Computed values

tetragonal LiCaP (space group No. 129), gap: own, wavelength: 589, thickness: 500 / r2SCAN with independent particles and LAK's gap, where absorption reaches 1 per μm (remark: by direct transitions alone, 0.04 eV above the indirect gap) / absorption onset (α = 1 μm⁻¹) 1.74 eV
Sc2NiB6 (space group P2/m) / PBE / bulk modulus B 202 GPa
monoclinic NaBC2O6 (space group No. 5) / HSE06 / formation energy per atom -1.8 eV/atom
tetragonal NaSiBS4 (space group No. 82) / r2SCAN / formation energy per atom -0.8 eV/atom
monoclinic Sr2GdMoO6 (space group No. 14) / r2SCAN+U / D_calc 6.14 g/cm^3 / E_compound − E_competing phases 2 meV/atom
hexagonal NaBaP (space group No. 189) / LAK / D_calc 3.68 g/cm^3 / E_compound − E_competing phases -67 meV/atom
monoclinic NaNiO2 (space group No. 13) / r2SCAN+U / volume 10 Å³ per atom; vs experimental value: NaNiO2 (C2/m): volume 9.98 Å³/atom (diffraction)
trigonal Tl2Fe3O3(SO4)2 (space group No. 150) / r2SCAN / magnetic energy difference ΔE = E_other − E_FM (lowest-energy other order) -175 meV per magnetic atom
trigonal Ag2Sn2Te3 (space group No. 164) / r2SCAN+rVV10 / total magnetic moment per atom 0.0 μB/atom
trigonal RbAu3S2 (space group No. 164) / r2SCAN / high-frequency dielectric constant ε_∞ (r2SCAN) 5.95
Ti2Co (space group I4/mcm) / r2SCAN / formation energy per atom -0.2 eV/atom
tetragonal Lu3H2O3F (space group No. 105) / r2SCAN+rVV10 / D_calc 9.45 g/cm^3 / E_compound − E_competing phases 42 meV/atom / E_coh per atom 6.13 eV/atom
rhombohedral Tl2Mn3Cl8 (space group No. 166) / r2SCAN+U+rVV10 / formation energy per atom -1.5 eV/atom
hexagonal Sc2RhAl3 (space group No. 194) / r2SCAN / formation energy per atom -0.8 eV/atom
tetragonal BaV2N4 (space group No. 82) / r2SCAN / calculated band gap 1.1 eV
tetragonal YInBr4 (space group No. 88) / optB86b-vdW / volume 34 Å³ per atom
Ti2Co2Pt (space group Cmcm) / PBEsol+DMFT at 600 K with a fixed double counting / minimum of the magnetic-ion character at the VBM and at the CBM (DMFT, 0 if gapless or if the gap is set by a wide band) 0.0 %
tetragonal Ta3W5Ni2 (space group No. 99) / PBE / formation energy per atom -0.2 eV/atom
monoclinic Na6ZnSn2 (space group No. 12) / r2SCAN / calculated band gap 0.1 eV
trigonal K2CrF6 (space group No. 164) / r2SCAN+rVV10 / F2 release energy 4.48 eV per molecule / weight fraction released as F2 in the first step 7.8 %
triclinic TaSbIF7 (space group No. 2), no spin / r2SCAN+rVV10 / volume 19 Å³ per atom
orthorhombic LiNi2O4 (space group No. 74) / r2SCAN / total magnetic moment per atom 0.1 μB/atom
tetragonal Ca2Y2BeN4 (space group No. 139) / r2SCAN / D_calc 4.14 g/cm^3 / E_compound − E_competing phases 23 meV/atom / E_coh per atom 5.41 eV/atom
ScCo4P2 (space group P42/mnm) / r2SCAN / maximum local magnetic moment 1.08 Bohr magnetons / spontaneous magnetization 0.00 T / modulus of the electron spin polarization P(E_F) 0.0 % / magnetic energy difference ΔE = E_other − E_FM (lowest-energy other order) -17 meV per magnetic atom
tetragonal Tl5Se2Br (space group No. 140) / HSE06+D3 / calculated band gap 0.3 eV
SrBiSbO6 (space group P312), pH: 7 / a Pourbaix diagram (r2SCAN, with tabulated energies of ions and oxides) / Pourbaix decomposition energy at pH 7 and 1.23 V 0.13 eV/atom / fraction of atoms, not counting oxygen and hydrogen, that pass into solution or the gas phase at pH 7 and a potential of 1.23 V 33 % / PBR based on oxygen-containing solid products (pH 7, 1.23 V) 0.6
tetragonal Sr2Cr3As2O2 (space group No. 139) / r2SCAN / maximum local magnetic moment 3.13 Bohr magnetons / spontaneous magnetization 0.00 T / modulus of the electron spin polarization P(E_F) 0.0 % / magnetic energy difference ΔE = E_other − E_FM (lowest-energy other order) -205 meV per magnetic atom; vs experimental value: ordered moment 2.19 μB (for Cr, 4 K, neutron powder diffraction)
monoclinic LiScAs2O7 (space group No. 5) / r2SCAN / formation energy per atom -2.1 eV/atom
orthorhombic Ba(BrO3)2 (space group No. 43) / DD-r2SCANH with spin-orbit coupling / DD-r2SCANH minimum direct gap minus fundamental gap 0.16 eV
cubic GeCl2F2 (space group No. 215) / r2SCAN+D4 / calculated band gap 4.5 eV
rhombohedral Pb2BiSbO6 (space group No. 146) / r2SCAN / high-frequency dielectric constant ε_∞ (r2SCAN) 6.03
trigonal GdYbO2F (space group No. 164) / r2SCAN / formation energy per atom -3.6 eV/atom